{"compound": "FrK2F3", "space_group": "#164", "method": "SG4", "compression modulus [GPa]": 26}
{"compound": "TaIr5", "space_group": "#12", "method": "DFT (PBEsol)", "compression modulus [GPa]": 358}
{"compound": "Cd3HgZn3Te7", "space_group": "#160", "method": "Stillinger-Weber (force field)", "compression modulus [GPa]": 48}
{"compound": "Ga2O3", "space_group": "#148", "method": "r2SCAN meta-GGA", "compression modulus [GPa]": 187, "measured": "Ga2O3 (C2/m): bulk modulus 182.6 GPa (single crystal, resonant ultrasound spectroscopy)"}
{"compound": "CsRbLi2SnSe4", "space_group": "#3", "method": "PET-OMAD-S+D3(BJ) (machine-learned potential)", "compression modulus [GPa]": 21}
{"compound": "CuAgZnSiSe4", "space_group": "I-4", "method": "PET-OMat-S (machine-learned potential)", "compression modulus [GPa]": 57}
{"compound": "LaPdAsF", "space_group": "P4/nmm", "method": "DFT (PBEsol)", "compression modulus [GPa]": 106}
{"compound": "HfMo3C2N2", "space_group": "#156", "method": "MACE-MPA-0 (machine-learned potential)", "compression modulus [GPa]": 294}
{"compound": "TiIr6Rh", "space_group": "#225", "method": "DFT (PBEsol)", "compression modulus [GPa]": 346}
{"compound": "TiReS3Se", "space_group": "#156", "method": "rVV10", "compression modulus [GPa]": 51}
{"compound": "LuScS2BrCl", "space_group": "#25", "method": "DFT-LDA", "compression modulus [GPa]": 32}
{"compound": "TiTaAl6", "space_group": "#12", "method": "DFT (PBEsol)", "compression modulus [GPa]": 125}
{"compound": "CdAs2", "space_group": "#98", "method": "r2SCAN meta-GGA", "compression modulus [GPa]": 45}
{"compound": "Pb4SnSe2Te3", "space_group": "#160", "method": "GFN1-xTB (tight binding)", "compression modulus [GPa]": 99}
{"compound": "MnBiSbO6", "space_group": "#149", "method": "DFT (PBEsol)", "remark": "doubtful", "compression modulus [GPa]": 167}
{"compound": "TaTi3S4Se4", "space_group": "#156", "method": "r²SCAN+D3(BJ)", "compression modulus [GPa]": 44}
{"compound": "Nb3Pt2", "space_group": "#139", "method": "PET-OMat-S (machine-learned potential)", "compression modulus [GPa]": 208}
{"compound": "Sc3Mn2Zn", "space_group": "P4/mmm", "method": "r2SCAN meta-GGA", "remark": "doubtful", "compression modulus [GPa]": 66}
{"compound": "CrAs2", "space_group": "#194", "method": "SOGGA11", "compression modulus [GPa]": 110}
{"compound": "Zr2V3Cr", "space_group": "#166", "method": "DFT (PBEsol)", "compression modulus [GPa]": 161}
{"compound": "Ta2Pb", "space_group": "I4/mmm", "method": "optB88-vdW", "compression modulus [GPa]": 140}
{"compound": "YAlWS6", "space_group": "P312", "method": "DFT (PBEsol)", "compression modulus [GPa]": 73}
{"compound": "CaCdAgIn", "space_group": "#216", "method": "HSE06 hybrid DFT", "compression modulus [GPa]": 49}
{"compound": "CaPd2Ag4", "space_group": "#139", "method": "PET-OMAD-S (machine-learned potential)", "compression modulus [GPa]": 105}
{"compound": "Na3H2F", "space_group": "#164", "method": "DFT (PBEsol)", "compression modulus [GPa]": 31}
{"compound": "Nb9FeRu2", "space_group": "#12", "method": "PET-OMat-S (machine-learned potential)", "compression modulus [GPa]": 193}
{"compound": "ordered Sb2Te2Se0.5S0.5", "space_group": "#10", "method": "rVV10", "compression modulus [GPa]": 35}
{"compound": "Sc2TaNbO8", "space_group": "P-1", "method": "SevenNet-0+D3(BJ) (machine-learned potential)", "compression modulus [GPa]": 196}
{"compound": "CsCl-type RhIn", "space_group": "#221", "method": "DFT (PBEsol)", "compression modulus [GPa]": 175}
{"compound": "Mn3Pb", "space_group": "P4mm", "method": "MACE-MPA-0 (machine-learned potential)", "remark": "doubtful", "compression modulus [GPa]": 65}
{"compound": "Ta7Mo", "space_group": "#65", "method": "DFT (PBEsol)", "compression modulus [GPa]": 215}
{"compound": "CrAu3", "space_group": "#221", "method": "PET-OMat-S (machine-learned potential)", "compression modulus [GPa]": 118}